PW91 predicts that MnFeO2 (I41/amd) has a magnetization M of 2.14 μB/atom. r2SCAN meta-GGA gives Sr₂ZrRuO₆ (I4/m, tetragonal) ((001) biaxial strain, ε∥ = +4.5%, ε⊥ = 0) a magnetization M of 0.20 μB/atom. DFT-LDA gives L12 Ni₃Fe (uniaxial strain ∥ [001]: +1%) a magnetization M of 1.14 μB/atom. Experiment gives unstrained Ni3Fe (Pm-3m) a saturation moment per atom of 1.183 μB (magnetic induction). DFT (PBEsol) predicts that YTi4Cu3O12 (Im-3) has a magnetization M of 0.10 μB/atom. WC gives MnMoP₂ (P-3m1, trigonal) a magnetization M of 0.34 μB/atom. r2SCAN meta-GGA gives alpha-Cr₂O₃ ((10-10) biaxial strain, ε∥ = +2%, ε⊥ = 0) a magnetization M of 0.00 μB/atom. rSCAN predicts that CuGe₂Zn₃O₆ (P4mm, tetragonal) (with the lattice vectors of CuGe₂Sn₃O₆) has a magnetization M of 0.00 μB/atom. DFT (PBEsol) predicts that BaMnSb₂ (I4/mmm, tetragonal) (uniaxial strain ∥ [110]: +0.5%) has a magnetization M of 0.00 μB/atom. RPBE gives CuFePt3Ni3 (P-4m2) a magnetization M of 0.76 μB/atom. r2SCAN meta-GGA gives Na2VGe3O9 (P63/m) a magnetization M of 0.00 μB/atom. r2SCAN meta-GGA gives MnBi2Se4 (C2/m) (-1.5% biaxial strain in the (001) plane) a magnetization M of 0.71 μB/atom. PW91 gives La4Mn3FeSi4 (Pmm2) a magnetization M of 0.46 μB/atom. DFT (PBEsol) predicts that MoFeCu2 (Pmmm) has a magnetization M of 0.00 μB/atom. PW91 gives L10 FePt (+1% (001) biaxial strain) a magnetization M of 1.60 μB/atom. Experimentally, unstrained FePt (P4/mmm) has a net moment of 1.7 μB/atom. r2SCAN meta-GGA gives SiVN₂F₂ (Pm, monoclinic) a magnetization M of 0.17 μB/atom. DFT (PBE) predicts that La₂CoNiSe₆ (R-3, rhombohedral) (under +1.5% shear between [1-100] and [0001]) has a magnetization M of 0.08 μB/atom. LDA+U gives H2CoO2 (P-3m1) a magnetization M of 0.60 μB/atom. r2SCAN meta-GGA gives B-Gd₂O₃ (-2.4% (001) biaxial strain) a magnetization M of 2.80 μB/atom. DFT (PBEsol) predicts that CoSi₂ (P4/mmm, tetragonal) (remark: doubtful) has a magnetization M of 0.03 μB/atom. PBE+U gives RuFeCd₂O₆ (Cmcm, orthorhombic) a magnetization M of 0.47 μB/atom. DFT (PBEsol) gives Cr₂AgTe₄ (Fd-3m, cubic) (-1% (001) biaxial strain) a magnetization M of 0.78 μB/atom. PBE+U gives K₂FeAs₂O₇ (P-42₁m, tetragonal) a magnetization M of 0.00 μB/atom. DFT-LDA predicts that Fe₂Co₃Pt₃ (Fmmm, orthorhombic) has a magnetization M of 1.44 μB/atom. r2SCAN meta-GGA gives HgFeBO4 (Ccc2) a magnetization M of 0.00 μB/atom.